Calculated properties

revTPSS run on C₈H₁₈N₂Te₄ [C2/m, No. 12], at 0.5 GPa finished: hole effective mass mh* harmonically averaged over directions = 2.257 mₑ
GGA-PBEsol run on SrAuO2 [C2/m], -0.5% uniaxial strain along [010] (remark: doubtful) finished: hole effective mass mh* harmonically averaged over directions = 1.359 mₑ
LDA run on AlRuNbMg [F4̄3m, No. 216] (remark: doubtful) finished: hole effective mass mh* harmonically averaged over directions = 0.353 mₑ
LDA run on NaRbCsAs [P6₃mc, No. 186], at 1 GPa (remark: doubtful: the gap is so narrow that the bands may be inverted) finished: hole effective mass mh* harmonically averaged over directions = 0.980 mₑ
TASK run on ZnAs2 [Pna21] finished: hole effective mass mh* harmonically averaged over directions = 0.440 mₑ [measured: ZnAs2 (P21/c): hole mass = 0.89 m_e (analysis of exciton-polariton optical spectra)]
r2SCAN+rVV10 run on GeBi₄S₇ [Cm, No. 8] (remark: doubtful) finished: hole effective mass mh* harmonically averaged over directions = 0.516 mₑ
revTPSS run on Sc6WO12 [R-3], +2% uniaxial strain along [1-100] (remark: doubtful) finished: hole effective mass mh* harmonically averaged over directions = 1.017 mₑ
GGA-PBEsol run on AlAgMgSe₃ [Cm, No. 8] finished: hole effective mass mh* harmonically averaged over directions = 0.857 mₑ, Voigt–Reuss–Hill shear modulus = 15.28 GPa, modulus of elasticity (Hill average) = 41.97 GPa, VRH Poisson's ratio = 0.374, longitudinal sound speed in the polycrystalline material = 4.143 km s⁻¹
SOGGA11 run on SrGeSb₂O₈ [C2/m, No. 12] (remark: doubtful) finished: hole effective mass mh* harmonically averaged over directions = 2.701 mₑ
GGA-PBEsol run on Cu2HgSiS4 [I-42m], at 8 GPa finished: hole effective mass mh* harmonically averaged over directions = 0.373 mₑ
r²SCAN run on Ruddlesden-Popper TiSr₂O₄, +1.5% shear strain between [110] and [001] (remark: doubtful) finished: hole effective mass mh* harmonically averaged over directions = 1.504 mₑ
r2SCAN+rVV10 run on SO2Cl2 [Fdd2], at 1 GPa (remark: doubtful) finished: hole effective mass mh* harmonically averaged over directions = 5.876 mₑ
r²SCAN run on Ca5P8 [C2/m] finished: hole effective mass mh* harmonically averaged over directions = 0.649 mₑ
r²SCAN run on alpha-rhombohedral B, +2.4% biaxial strain in the (11-20) plane finished: hole effective mass mh* harmonically averaged over directions = 0.287 mₑ, elastic strain energy = 13.78 meV atom⁻¹, avg. in-plane stress (+ = tension) = 12.43 GPa [measured: unstrained B (β-rhombohedral, R-3m): hole mass = 1.8 m_e]
r²SCAN run on ZnLi₂Br₂I₂ [P1, No. 1], +1% uniaxial strain along [010] finished: hole effective mass mh* harmonically averaged over directions = 1.212 mₑ, elastic strain energy = 0.102 meV atom⁻¹, axial stress under uniaxial loading (tensile positive) = 0.105 GPa
r2SCAN+D4 run on Sb₄N₆Se [Pnnm, No. 58] finished: hole effective mass mh* harmonically averaged over directions = 1.725 mₑ
rVV10 run on C₅FeO₅ [C2/c, No. 15], -1.2% biaxial strain in the (100) plane (remark: doubtful) finished: hole effective mass mh* harmonically averaged over directions = 5.821 mₑ
r²SCAN run on AsTaO4 [Cmc21] (remark: doubtful) finished: hole effective mass mh* harmonically averaged over directions = 2.478 mₑ
GGA-PBEsol run on CaIn2SrCl6 [R3] finished: hole effective mass mh* harmonically averaged over directions = 4.162 mₑ
LAK run on TlY₂RbSe₄ [P6̄m2, No. 187], +2% biaxial strain in the (11-20) plane finished: hole effective mass mh* harmonically averaged over directions = 0.726 mₑ
r2SCAN+D3(BJ)-ATM run on C10H8N2S [P-1] finished: hole effective mass mh* harmonically averaged over directions = 3.366 mₑ
GLLB-SC run on Cd₆S₂Se₃Te [Pm, No. 6], -1.6% uniaxial strain along [001] finished: hole effective mass mh* harmonically averaged over directions = 0.312 mₑ
mBJ run on CdBe₄Te₅ [I4̄m2, No. 119] finished: hole effective mass mh* harmonically averaged over directions = 0.427 mₑ, median optical excitation energy = 5.544 eV
r²SCAN run on Sn₃CdS₃Se [R3m, No. 160] (remark: doubtful: the gap is so narrow that the bands may be inverted) finished: hole effective mass mh* harmonically averaged over directions = 0.329 mₑ
SCAN run on AlCuMg₂Te₄ [I4̄2m, No. 121] finished: hole effective mass mh* harmonically averaged over directions = 0.544 mₑ
r²SCAN run on Hf2Ag2ZnF14 [C2/m] (remark: doubtful) finished: hole effective mass mh* harmonically averaged over directions = 1.980 mₑ
r²SCAN run on Al₂GaP₃ [Cc, No. 9], -2% uniaxial strain along [100] finished: hole effective mass mh* harmonically averaged over directions = 0.335 mₑ, elastic strain energy = 3.690 meV atom⁻¹, axial stress under uniaxial loading (tensile positive) = -2.829 GPa
r²SCAN run on MgSiN₂ [Cm, No. 8] (remark: doubtful) finished: hole effective mass mh* harmonically averaged over directions = 1.311 mₑ
GAM run on GaIn₂KI₄ [P2/m, No. 10] (remark: doubtful) finished: hole effective mass mh* harmonically averaged over directions = 0.420 mₑ
r²SCAN run on InBi₂S₄I [C2/m, No. 12], +3% biaxial strain in the (001) plane, other dimensions held (remark: doubtful) finished: hole effective mass mh* harmonically averaged over directions = 0.908 mₑ
r2SCAN+D3(BJ) run on Cs₂GeCl₃Br [I4mm, No. 107] finished: hole effective mass mh* harmonically averaged over directions = 0.220 mₑ
GGA-PBEsol run on Zn₃HgCd₃S₇ [R3m, No. 160] finished: hole effective mass mh* harmonically averaged over directions = 0.341 mₑ